Computed values

[GGA-PBEsol] orthorhombic TaW₃Nb₂ in Cmm2, orthorhombic: room-temperature resistivity = 10 μΩ·cm
[r²SCAN] cubic AlPdNiIn in F-43m, cubic (remark: doubtful: two programs disagree under PBEsol): room-temperature resistivity = 11 μΩ·cm
[GGA-PBEsol] cubic titanium trialuminide: room-temperature resistivity = 11 μΩ·cm; vs experiment: TiAl3 (phase not stated): resistivity = 16.5 μΩ cm (fused sample)
[GGA-PBEsol] Nb3CoAl3Ge2 in P-62m: room-temperature resistivity = 55 μΩ·cm
[GGA-PBEsol] ScPdZn in Cmcm: room-temperature resistivity = 17 μΩ·cm
[r²SCAN] cubic ordered Ta₀.₅Nb₀.₅Co₃ in Fm-3m, cubic, +3% biaxial strain parallel to (110): room-temperature resistivity = 13 μΩ·cm
[r²SCAN] tetragonal ZrIrPtZn in I-4m2, tetragonal: room-temperature resistivity = 9 μΩ·cm
[GGA-PBEsol] tetragonal trinickel aluminide in I4/mmm, tetragonal: room-temperature resistivity = 14 μΩ·cm; vs experiment: Ni3Al (Pm-3m): resistivity = 37.4 μΩ cm (293 K)
[GGA-PBEsol] ZrAs in R3m (remark: doubtful): room-temperature resistivity = 43 μΩ·cm; vs experiment: ZrAs (P63/mmc): resistivity = 393 μΩ cm (powder, 300 K, four-lead)
[GGA-PBEsol] WNiB in Cmcm, on the lattice of TaNiB: room-temperature resistivity = 19 μΩ·cm
[GGA-PBEsol] cubic Li₂AgSn in Fm-3m, cubic, using the Rh₂AgSn cell parameters (remark: doubtful: two programs disagree under PBEsol): room-temperature resistivity = 13 μΩ·cm
[r²SCAN] rhombohedral Ta₂Nb₃Ge in R-3m, rhombohedral: room-temperature resistivity = 64 μΩ·cm